Simulation summary

Crystal, Symmetry, Case, Method, Result, experiment
(001) tetragonal Cu₂Au₅In surface, I4/mmm, -, r2SCAN meta-GGA, surface energy 0.8 J/m2, -
tetragonal ReGaSi, P4/nmm, -, r2SCAN meta-GGA, density 11.56 g/cm³; energy above competing phases -43 meV/atom; cohesive energy 5.34 eV/atom, -
Ba3Mg4Si4, Immm, (121) surface, r2SCAN meta-GGA, surface energy 0.7 J/m2, -
tetragonal iron hemiboride, -, -, revTPSS, largest atomic moment 1.95 μB; magnetisation 1.69 T; size of the spin polarisation at Fermi level 18 %; lead of parallel spins over the best other order 97 meV per magnetic atom, "ordered moment 1.9 μB (tetragonal CuAl2-type, for Fe), saturation magnetisation 1.596 T (tetragonal, 293 K)"